PET-OMat-S (machine-learned potential) run on TaNb2P3 in P2/m finished: lowest optical phonon at the zone centre (negative if imaginary) = -126.5 cm⁻¹
rVV10 run on HfZrO4 (HZO) in I4_1/a, +3% biaxial strain in the (001) plane finished: electron effective mass = 0.84 electron masses
GW (G₀W₀@PBE) run on zincblende cadmium sulfide in F-43m, -1.5% biaxial strain in the (110) plane, other dimensions held finished: calculated band gap = 1.99 eV; vs lab value: unstrained CdS (sphalerite, F-43m): band gap 2.42 eV (298 K)
LDA run on 1T-platinum diselenide, +2.4% biaxial strain in the (0001) plane finished: volume = 19.5 Å³ per atom; vs lab value: unstrained PtSe2 (P-3m1): volume 20.18 Å³/atom (diffraction)